formula, symmetry, system, measured, theory, remark, result
CH₆BF₄N₃, R3m, -, volume 9.73 Å³/atom (diffraction), PBEsol+D3(BJ), -, volume 8.4 Å³ per atom
infinite-layer nickelate GdNiO₂, -, -, -, MACE-MPA-0 (machine-learned potential), without LO-TO splitting, highest zone-center phonon 481 cm⁻¹
full-Heusler FeCo₂Ga, -, -, -, r²SCAN+rVV10, -, density of states within about 0.2 eV of the Fermi level 0.385 states/eV per atom; mean Fermi velocity 5.007 10⁵ m/s; spin polarisation near the Fermi level -4.10 %; largest spin moment on one atom 2.914 μB
AgAlTe₂ (silver aluminum telluride), I4̄2d, -1.5% biaxial strain parallel to (100), -, r²SCAN, -, electron effective mass 0.14 electron masses
Ti₄CoCu₃ intermetallic, I4mm, +0.8% biaxial strain parallel to (001), -, EAM (force field), -, volume 14.7 Å³ per atom
HgCd₃Se₂Te₂, R3m, -2% biaxial strain parallel to (101̄0), -, r²SCAN, -, "energy relative to the unstrained cell 5.546 meV/atom; mean in-plane stress, positive in tension -1.296 GPa"
FeB₂ (iron boride), P6/mmm, -, -, LDA, -, calculated band gap 0.00 eV
Fe₈GaGe₂ (iron gallium germanide), Immm, -, -, PET-OMat-S (machine-learned potential), doubtful: it relaxed to a cell whose proportions differ from the given one's by over 8%; without LO-TO splitting, highest zone-center phonon 280 cm⁻¹
As2SSe2, R-3m, +1.2% uniaxial strain along [11-20], -, rev-vdW-DF2, doubtful: the gap is so narrow that the bands may be inverted, electron effective mass 0.11 electron masses
Cu2Ag, P63/mmc, -, -, GGA-PBEsol, -, density of states within about 0.2 eV of the Fermi level 0.278 states/eV per atom
ordered Cd₀.₅Zn₀.₅S, P3m1, -2% biaxial strain parallel to (0001), -, GGA-PBEsol, -, "hole mass (harmonic mean over directions) 0.426 m_e; energy relative to the unstrained cell 6.875 meV/atom; mean in-plane stress, positive in tension -2.364 GPa"
weberite-type La₃NbO₇, Pnma, "(100)-plane biaxial strain: +2.4%, cell clamped out of plane", -, HSE, doubtful, electron effective mass 1.49 electron masses
Pb₂P₃O₁₀, Cm, -, -, r²SCAN, -, density of states within about 0.4 eV of the Fermi level 0.283 states/eV per atom
CdBH₅, C2/c, at the lattice parameters of ZnBH₅, -, GGA-PBEsol, -, electron effective mass 0.58 electron masses
BaS, Pm-3m, at 6 GPa, -, LDA, doubtful, hole mass (harmonic mean over directions) 0.388 m_e
C₁₆H₄F₆P₂Te₂, P1̄, -, -, SCAN0, -, calculated band gap 2.49 eV
Hf3Zr3PtSb2, P-62m, -, -, PET-OMat-S (machine-learned potential), -, volume 21.8 Å³ per atom
Ga₂AlSbSe₃, Cm, -, -, HSE, -, formation energy -0.62 eV per atom
PtAl5, P-3m1, -, -, LDA, -, density of states within about 0.2 eV of the Fermi level 0.389 states/eV per atom
Ta₂MoGa₂ intermetallic, P4/mbm, -, -, PET-OMAD-S (machine-learned potential), -, shear modulus (Hill average) 102.2 GPa; Young's modulus (Hill average) 261.2 GPa; elastic constant C11 292.9 GPa; elastic constant C12 179.3 GPa; elastic constant C13 132.6 GPa; elastic constant C33 291.2 GPa
TiCoPtZn intermetallic, F4̄3m, at the lattice parameters of TiCoNiZn, -, GGA-PBEsol, -, density of states within about 0.2 eV of the Fermi level 0.562 states/eV per atom; mean Fermi velocity 3.046 10⁵ m/s; spin polarisation near the Fermi level 17.58 %; elastic constant C11 316.1 GPa; elastic constant C12 326.5 GPa; elastic constant C44 146.8 GPa
In₂B₂Al₃P₇, R3m, -, -, PET-OMat-S+D3(BJ) (machine-learned potential), -, elastic constant C44 39.58 GPa; Poisson's ratio (Hill average) 0.296; Vickers hardness (empirical estimate) 6.501 GPa; longitudinal speed of sound in a polycrystal 6.595 km/s; transverse speed of sound in a polycrystal 3.550 km/s; elastic Debye temperature 441.7 K
ScPS4, P-1, -1.5% biaxial strain in the (001) plane, -, PET-OMAD-S+D3(BJ) (machine-learned potential), -, "energy relative to the unstrained cell 2.771 meV/atom; mean in-plane stress, positive in tension -1.526 GPa"
SnCN₂, R3̄m, -, -, WC, -, formation energy 0.13 eV per atom